Computed values

Compound & Space group & Case & Theory & Computed band gap [eV] & experiment \\
\hline
Rb2Se3 & Cmc21 & uniaxial [010] strain of -2.25%, laterally clamped & HSE06@PBE & 1.32 & - \\
rutile-type NiF2 & - & - & mBJ & 6.31 & band gap 9.0 eV \\
Sn2S3Se & Cm & - & HSE06@PBE & 1.25 & - \\
W2SSe3 & - & nanosheet, uniaxially strained in-plane by +3%, normal to a shortest lattice vector, remaining dimensions unchanged & HSE06@PBE & 1.89 & - \\
MgSiO3 & R32 & uniaxially strained by -2.4% along [1-100] & PBEsol+D3 & 4.77 & unstrained MgSiO3 (enstatite, Pbca): band gap 8.8 eV (300 K, normal-incidence specular reflectance) \\
InY2AlN4 & P3m1 & +1% (0001) biaxial strain, out-of-plane dimension fixed & LDA & 1.13 & - \\
sphalerite-type CdTe & - & uniaxially strained by +0.5% along [001] & PBE & 0.64 & unstrained CdTe (F-43m): band gap 1.5 eV (bulk) \\
ilmenite-type LiNbO3 & - & biaxially strained by -2.4% in the (0001) plane & r2SCAN+D3(BJ) & 4.42 & LiNbO3 (R3c): optical gap 3.72 eV (single crystal, undoped) \\
1T-SnSSe & - & - & HSE06 & 1.36 & SnSSe (alloy, P-3m1): band gap 1.59 eV (nanostructure, diffuse reflectance) \\
ZrSn3S8 & - & nanosheet & rSCAN & 1.12 & - \\
defect chalcopyrite CdAl2Te4 & - & uniaxially strained by -1% along [100] & PBE0@PBE & 2.97 & - \\
CdZnTe2 & P3m1 & - & rSCAN & 1.09 & - \\